rVV10 run on BiSBr (P21/m), +1.6% biaxial strain in the (100) plane, other dimensions held (remark: without LO-TO splitting) finished: top zone-centre optical mode = 242 1/cm [observed: unstrained BiSBr (Pnma): highest zone-centre phonon 286.7 cm⁻¹ (Raman spectroscopy)]
PBEsol run on Ba2Pd3 (Immm), on the lattice of Sr2Pd3 finished: lowest ω_opt(Γ) (< 0 if imaginary) = 69.09 1/cm